Computed values

crystal	symmetry	case	method	remark	result	experiment
rocksalt indium nitride	-	-	PBE	-	density 8.258 g/cc; average nearest-neighbor distance ⟨d_NN⟩ 2.348 angstrom; lattice constant a 4.697 angstrom; average of the 6 shortest interatomic distances from the N site 2.348 angstrom	InN (hexagonal, P63mc): density 6.88 g/cm³ (298 K)
trigonal ordered VS0.5Se1.5	#156	-	PBEsol	-	DOS within ~0.2 eV of E_F 0.417 states/eV per atom; spin polarisation near the Fermi level -31.85 %; max. atomic spin moment m_s 0.873 μB	-
rhombohedral YScO3 (yttrium scandate)	#148	-	PBEsol	-	ΔE_f -3.62 eV/atom	-
HfTi	R-3m	-	PBEsol	-	volume 19.3 Å³ per atom	-
orthorhombic CoGe2 (cobalt digermanide)	#64	-	PBEsol	-	longest Co–neighbour distance in the first coordination sphere 2.514 angstrom	-
InGaAlN3	P3m1	-2.25% biaxial strain in the (0001) plane	LDA	-	orientationally averaged effective hole mass (harmonic average) 0.399 mₑ	-
monoclinic GaAl2N3	#8	-	PBE	-	orientationally averaged effective hole mass (harmonic average) 0.589 mₑ	-
4H-copper	-	+0.5% strain applied along the [11-20] axis	LDA	-	Fermi-level density of states 0.300 states/eV per atom; average Fermi velocity 9.880 10⁵ m/s; energy relative to the unstrained structure 0.108 meV atom⁻¹; tension-positive uniaxial stress 0.740 GPa	-
monoclinic CdSbS2Br	#12	-	PET-OMAD-S (machine-learned potential)	-	volume 23.9 Å³ per atom	volume 24.56 Å³/atom (293 K, diffraction)
orthorhombic BeZnSeTe	#25	under biaxial strain of +3.6% in the (100) plane, other dimensions fixed	PBE+D3(BJ)	-	calculated minimum direct energy gap 1.146 eV	-
orthorhombic Au3PdCu4Sn4	#38	-	revPBE	-	DOS within ~0.4 eV of E_F 0.300 states/eV per atom	-
trigonal Pd3P2S8 (palladium thiophosphate)	#164	+1.5% strain applied along the [1-100] axis	PBE+D3(BJ)	-	mean transverse strain ε_trans -0.392 %	-
rhombohedral WSTe	#160	cell parameters taken from ReSTe	revPBE	-	calculated minimum direct energy gap 1.528 eV	-
Al3O4	Imma	at 1.5 GPa	MACE-MPA-0 (machine-learned potential)	doubtful: it relaxed to a cell whose proportions differ from the given one's by over 8%	volume 9.6 Å³ per atom	-
orthorhombic W5Mo2	#69	biaxially strained by +1.5% in the (100) plane	PBE	-	DOS within ~0.2 eV of E_F 0.508 states/eV per atom; energy relative to the unstrained structure 12.82 meV atom⁻¹; average in-plane normal stress (+ tensile, − compressive) 8.283 GPa	-
orthorhombic TaNbAsP	#25	-0.8% strain applied along the [010] axis	PBE	doubtful	DOS within ~0.2 eV of E_F 0.141 states/eV per atom	-